We ran DFT (PBEsol) on Ba3SrNb2O9 [P-3m1] ((10-10) in-plane biaxial strain of -4.5%, no out-of-plane cell relaxation) (remark: without LO-TO splitting) and found that its highest optical phonon frequency at Γ is 891 cm^-1.

We ran DFT (PBEsol) on B2Al4N5P [P3m1] (remark: without LO-TO splitting) and found that its highest optical phonon frequency at Γ is 1100 cm^-1.

When Sr3Zn3BiAs2H3 [R3] (at 5 GPa) is calculated with hybrid DFT (HSE06) (remark: without LO-TO splitting), the highest optical phonon frequency at Γ is 1283 cm^-1.

When Nb5Ta2 [R-3m] is calculated with DFT (PBEsol) (remark: without LO-TO splitting), the highest optical phonon frequency at Γ is 205 cm^-1.

We ran SevenNet-l3i5 (machine-learned potential) on BaAl4Ge2Si [P4/mmm] (remark: doubtful: it relaxed to a cell whose proportions differ from the given one's by over 8%; without LO-TO splitting) and found that its highest optical phonon frequency at Γ is 230 cm^-1.

We ran rev-vdW-DF2 on P2S [P2_1/m] (remark: without LO-TO splitting) and found that its highest optical phonon frequency at Γ is 474 cm^-1.

We ran DFT (PBEsol) on TaIrRhAl [I-4m2] (remark: without LO-TO splitting) and found that its highest optical phonon frequency at Γ is 316 cm^-1.

We ran DFT (LDA) on rock-salt BiSe (remark: without LO-TO splitting) and found that its highest optical phonon frequency at Γ is 112 cm^-1. Experiment gives BiSe (P-3m1) a highest zone-centre phonon of 156 cm⁻¹ (single crystal, Raman at room temperature).

When BaMgBiF [P4/nmm] (+2% isotropic strain within the (001) plane) is calculated with r2SCAN+D3(BJ) (remark: without LO-TO splitting), the highest optical phonon frequency at Γ is 267 cm^-1.

We ran PET-OMat-S (machine-learned potential) on WCo [Pmma] (remark: without LO-TO splitting) and found that its highest optical phonon frequency at Γ is 246 cm^-1.

We ran DFT (r2SCAN) on ZrIrCoAl [F-43m] (+2.4% isotropic strain within the (001) plane) (remark: without LO-TO splitting) and found that its highest optical phonon frequency at Γ is 300 cm^-1.

We ran PET-OMat-S (machine-learned potential) on CaNiAsN [P4/nmm] (remark: without LO-TO splitting) and found that its highest optical phonon frequency at Γ is 769 cm^-1.

We ran DFT (PBEsol) on SrAlSn [P-6m2] (remark: without LO-TO splitting) and found that its highest optical phonon frequency at Γ is 321 cm^-1.

When BiNbO4 [Cmc2_1] is calculated with SevenNet-l3i5 (machine-learned potential) (remark: without LO-TO splitting), the highest optical phonon frequency at Γ is 862 cm^-1. Measurements on BiNbO4 (Pnna) find a highest zone-centre phonon of 894 cm⁻¹ (powder, Raman scattering at room temperature).

We ran SevenNet-0+D3(BJ) (machine-learned potential) on TeOCl2 [Pca21] (remark: without LO-TO splitting) and found that its highest optical phonon frequency at Γ is 668 cm^-1.

We ran rVV10 on HfMoS2Te2 [P-6m2] (remark: without LO-TO splitting) and found that its highest optical phonon frequency at Γ is 357 cm^-1.

We ran DFT (PBEsol) on Sc2MoAl2Ga [C2/m] (+1.8% shear deformation between [010] and [100]) (remark: without LO-TO splitting) and found that its highest optical phonon frequency at Γ is 433 cm^-1.

We ran r2SCAN+D3(BJ) on SrAgO2 [C2/m] (uniaxially strained by +2.4% along [001], zero transverse strain) (remark: without LO-TO splitting) and found that its highest optical phonon frequency at Γ is 510 cm^-1.

When Na2Bi2O2SSe [P4mm] (-1.5% strain applied along the [001] axis) is calculated with DFT (PBEsol) (remark: without LO-TO splitting), the highest optical phonon frequency at Γ is 434 cm^-1.

When LiSb3O4F2 [Amm2] is calculated with DFT (PBEsol) (remark: without LO-TO splitting), the highest optical phonon frequency at Γ is 649 cm^-1.

When SrRhSn [P4/nmm] is calculated with hybrid DFT (HSE06) (remark: without LO-TO splitting), the highest optical phonon frequency at Γ is 195 cm^-1.

When Ga3PAsSb [Cm] is calculated with DFT (r2SCAN) (remark: without LO-TO splitting), the highest optical phonon frequency at Γ is 353 cm^-1.

We ran DFT (r2SCAN) on In5NP2As2 [R3m] (-1.6% isotropic strain within the (0001) plane) (remark: without LO-TO splitting) and found that its highest optical phonon frequency at Γ is 511 cm^-1.

We ran DFT (PBEsol) on Hf2InN [P63/mmc] (+2% biaxial strain in the (11-20) plane) (remark: without LO-TO splitting) and found that its highest optical phonon frequency at Γ is 543 cm^-1.

We ran DFT (r2SCAN) on RbBiS2 [R3m] (remark: without LO-TO splitting) and found that its highest optical phonon frequency at Γ is 254 cm^-1.

When Mn3Si [Fm-3m] (-2.4% uniaxial strain along [001]) is calculated with DFT (PBEsol) (remark: doubtful; without LO-TO splitting), the highest optical phonon frequency at Γ is 372 cm^-1.

When Be3N2 [P63/mmc] (-1.2% biaxial strain in the (0001) plane) is calculated with DFT (r2SCAN) (remark: without LO-TO splitting), the highest optical phonon frequency at Γ is 1117 cm^-1.

When C [R-3m] (+2.4% shear deformation between [1-100] and [0001]) is calculated with vdW-DF3-opt1 (remark: doubtful: the k-mesh, or the interpolation on it, may be too coarse; without LO-TO splitting), the highest optical phonon frequency at Γ is 1584 cm^-1. As measured, unstrained C (diamond, Fd-3m) has a highest zone-centre phonon of 1333 cm⁻¹ (single crystal, confocal micro-Raman).

When CuAlSn2O6 [R3] is calculated with hybrid DFT (HSE06) (remark: without LO-TO splitting), the highest optical phonon frequency at Γ is 699 cm^-1.

We ran PET-OMAD-S (machine-learned potential) on AlB2P3 [P3m1] (external pressure of 12 GPa) (remark: without LO-TO splitting) and found that its highest optical phonon frequency at Γ is 798 cm^-1.

We ran hybrid DFT (HSE06) on Ti2RhPtGa2 [P-6m2] (+1.6% isotropic strain within the (0001) plane) (remark: without LO-TO splitting) and found that its highest optical phonon frequency at Γ is 309 cm^-1.

We ran vdW-DF2 on CoCN2 [P6_3/mmc] (remark: without LO-TO splitting) and found that its highest optical phonon frequency at Γ is 1906 cm^-1.